Task: estimate the SevenNet-0 (machine-learned potential) result for Cu2UF6 (space group P321, no. 150).
Answer: incompressibility 66 GPa

Q: What does LDA give for chalcopyrite AgInSe2 (space group I-42d, no. 122)?
A: The incompressibility is 59 GPa.
When it is measured, the bulk modulus is 42 GPa (chalcopyrite).

Q: What does PET-OMat-S (machine-learned potential) give for IrAl8 (space group I4/mmm, no. 139) (remark: doubtful: the cell is unstable against strain in DFT)?
A: The incompressibility is 111 GPa.

Q: What does HSE06 give for Nb3Mo3PbGe (space group R3, no. 146)?
A: The incompressibility is 215 GPa.

Task: estimate the MACE-MPA-0 (machine-learned potential) result for Fe3Ni (space group Cmmm, no. 65).
Answer: incompressibility 194 GPa

Task: estimate the SevenNet-l3i5 (machine-learned potential) result for Fe5B2 (space group C2/c, no. 15).
Answer: incompressibility 189 GPa

Task: estimate the LDA result for AuInSe2 (space group R-3m, no. 166).
Answer: incompressibility 86 GPa

Q: What does PBEsol give for Rb2LiScH6 (space group Fm-3m, no. 225)?
A: The incompressibility is 24 GPa.

Task: estimate the LDA result for Zr5FeZn4 (space group P4/mmm, no. 123).
Answer: incompressibility 134 GPa

Task: estimate the r²SCAN+D3(BJ) result for Li2SnBr6 (space group P-31m).
Answer: incompressibility 15 GPa

Task: estimate the HSE06 result for Ca2CdO3 (space group Immm, no. 71).
Answer: incompressibility 123 GPa

Q: What does SevenNet-0 (machine-learned potential) give for NiCu6Zn (space group P4/mmm)?
A: The incompressibility is 138 GPa.

Q: What does PET-OMAD-S (machine-learned potential) give for CsInCdCl6 (space group P312, no. 149)?
A: The incompressibility is 16 GPa.

Task: estimate the Stillinger-Weber (force field) result for Cd2Zn5S7 (space group R3m).
Answer: incompressibility 82 GPa

Task: estimate the PET-OMat-S (machine-learned potential) result for La2RuFeSi4 (space group Amm2, no. 38).
Answer: incompressibility 105 GPa

Task: estimate the HSE06 result for ordered Hf0.5Ti0.5O2 (space group Cmmm, no. 65) (using the HfGeO4 cell parameters).
Answer: incompressibility 290 GPa
As measured, Hf0.5Ti0.5O2 (columbite-type (alpha-PbO2), disordered cations, Pbcn) has a bulk modulus of 147 GPa (ceramic, 300 K, high-pressure x-ray diffraction).

Q: What does MACE-MPA-0 (machine-learned potential) give for Cd2MnPN4 (space group Fmm2, no. 42)?
A: The incompressibility is 153 GPa.

Task: estimate the MACE-MPA-0 (machine-learned potential) result for SrMnRhAs2 (space group F222, no. 22).
Answer: incompressibility 65 GPa

Task: estimate the Stillinger-Weber (force field) result for CdZn3SSe3 (space group Cm, no. 8).
Answer: incompressibility 69 GPa

Task: estimate the PBEsol result for Fe9Co2Ni (space group P4/mmm, no. 123).
Answer: incompressibility 210 GPa

Task: estimate the PET-MAD-S 1.6 (machine-learned potential) result for ZnAl2SiN4 (space group I-42m, no. 121) (using the ZnAl2GeN4 cell parameters).
Answer: incompressibility 166 GPa

Task: estimate the PET-OMat-S (machine-learned potential) result for ordered SnS0.75Te0.25 (space group C2/m, no. 12).
Answer: incompressibility 50 GPa

Task: estimate the PET-OMat-S (machine-learned potential) result for Fe3Sn (space group Pm-3n, no. 223).
Answer: incompressibility 116 GPa

Task: estimate the PBEsol result for Ba2TiSnO6 (space group P4/mmm, no. 123).
Answer: incompressibility 165 GPa

Task: estimate the r2SCAN result for VMo5 (space group Cmmm, no. 65).
Answer: incompressibility 262 GPa

Task: estimate the PET-MAD-S 1.6 (machine-learned potential) result for La3Sb2Te (space group P6_3/mmc, no. 194).
Answer: incompressibility 51 GPa

Q: What does HSE06 give for Ni2AgCuSn4 (space group P-3m1, no. 164)?
A: The incompressibility is 94 GPa.

Q: What does MACE-MPA-0 (machine-learned potential) give for MoPt2Cu (space group I4/mmm, no. 139)?
A: The incompressibility is 263 GPa.

Q: What does PET-OMat-S (machine-learned potential) give for In3GaS4Te2 (space group Cm, no. 8)?
A: The incompressibility is 17 GPa.

Q: What does MACE-MPA-0 (machine-learned potential) give for LiMnPO (space group Pmma, no. 51)?
A: The incompressibility is 52 GPa.

Task: estimate the LDA result for Ti5Co4Al (space group P4/mmm) (remark: doubtful: it relaxed to a cell whose proportions differ from the given one's by over 8%).
Answer: incompressibility 176 GPa

Q: What does r2SCAN give for Zr4CuNi (space group I422)?
A: The incompressibility is 118 GPa.